Computed values

monoclinic ZnAs₂ was studied in r2SCAN, where its formation energy from the elements equals -0.22 eV/atom. When it is measured, the formation enthalpy is -0.2543 eV/atom (emf of a molten-salt cell). Within BLYP, Pd3Pb (Pm-3m) is found to have a formation energy from the elements of -0.24 eV/atom. Measurements on it find a formation enthalpy of -118.4 kJ/mol, or -0.3068 eV/atom (high-temperature direct synthesis calorimetry). Within PBEsol, KOs2O6 (Fd-3m) is found to have a formation energy from the elements of -1.27 eV/atom. Within revPBE+D3, Nb2 S11 Tl4 (#2) (remark: D3 may have made this false; it relaxed far from the starting structure) is found to have a formation energy from the elements of -0.58 eV/atom.